SnGeO4 in Cmmm, (010) surface, 13.1 Å film | PW91 | ionization energy: 7.4 eV
KNa2AsO4 in I-42m, (100) surface, 5.7 Å film | r2SCAN+D3(BJ)-ATM | ionization energy: 6.2 eV
monoclinic GaAlO3 in C2/m, (100) surface, 11.7 Å film | PBEsol | ionization energy: 6.8 eV
PbO in Pmn21, 2D slab, 3 layers | LDA | ionization energy: 4.9 eV
zircon-type BiVO4, (110) surface, 10.5 Å film | BLYP | ionization energy: 7.5 eV
Zr3Se2S4, 2D slab | r²SCAN | ionization energy: 6.5 eV
Al2NP in P3m1, (11-20) surface, 12.2 Å film | r2SCAN+D4 | ionization energy: 5.2 eV
In2O3 in Pbcn, (010) surface, 11.0 Å film | PBE0@PBE | ionization energy: 8.0 eV; vs observed: In2O3 (Ia-3): ionisation energy = 8.15 eV
InAlPSb in P3m1, (11-20) surface, 8.6 Å film | r²SCAN | ionization energy: 5.4 eV
β-InSe, 2D slab, 2 layers | PBE+D3(BJ) | ionization energy: 5.7 eV
villiaumite (NaF), (001) surface, 11.7 Å film | PW91 | ionization energy: 6.9 eV
Pb5S3Se2 in R-3m, (11-20) surface, 6.3 Å film | r²SCAN | ionization energy: 4.3 eV
HfSe2 in P21/c, (001) surface, 9.7 Å film | PBEsol | ionization energy: 5.3 eV
CdZn2SSe2 in Cm, (010) surface, 8.1 Å film | HSE06+D3(BJ) | ionization energy: 6.5 eV
wurtzite GaN in P63mc, (10-10) surface, 11.0 Å film | HSE06@PBE | ionization energy: 6.5 eV; vs observed: GaN (P63mc): ionisation energy = 7.5 eV (p-type; sum of electron affinity and band gap)
Mg2ZnO3, (001) film, about 9 Å thick ({110} on the underlying cubic axes) | PBE | ionization energy: 4.4 eV
SrCa2F6 in P-3m1, (10-10) surface, 10.2 Å film | r²SCAN | ionization energy: 7.5 eV
Pb2TeS in P4/mmm, (110) surface, 6.3 Å film | PBE | ionization energy: 4.5 eV
Ga3PAsSb in Cm, (010) surface, 4.1 Å film | PBE | ionization energy: 5.2 eV
HfSSe in C2/m, 2D slab, 3 layers | HSE06@PBE | ionization energy: 6.3 eV
BaAl2Te4 in I422, (100) surface, 16.9 Å film | PBE+D4 | ionization energy: 5.4 eV
Bi3SbO2S4, 2D slab | PBEsol (remark: doubtful) | ionization energy: 5.4 eV
B6C3SeS2, 2D slab | LDA (remark: doubtful) | ionization energy: 5.0 eV
W2S3Te in Pmn21, sheet, 1 layer | LDA (remark: doubtful) | ionization energy: 6.1 eV
ScN, (001) film, about 11 Å thick, with In for the outermost Sc | PBE | ionization energy: 4.0 eV
BN, (110)-oriented slab, about 9 Å thick | HSE06@PBE | ionization energy: 7.6 eV
In2AlAsSb2 in Imm2, (010) surface, 19.8 Å film | r²SCAN | ionization energy: 4.8 eV
BaS in P63/mmc, (11-20) surface, 4.4 Å film | PBEsol | ionization energy: 4.6 eV; vs observed: BaS (cubic, Fm-3m): ionisation energy = 4.9 eV (298 K, photoelectric threshold)
α-PtO2 in P63mc, 2D slab, 4 layers | PBE+D3(BJ) (remark: doubtful) | ionization energy: 6.9 eV
LiCuS in P42/mmc, (101) surface, 12.7 Å film | PBEsol | ionization energy: 3.6 eV
InGaSe2 in Cm, 2D slab, 1 layer | PBE+D3(BJ) | ionization energy: 5.8 eV
zinc-blende GaP in F-43m, (110) surface, 9.6 Å film | PBEsol | ionization energy: 5.3 eV; vs observed: ionisation energy = 6.01 eV ((110) face)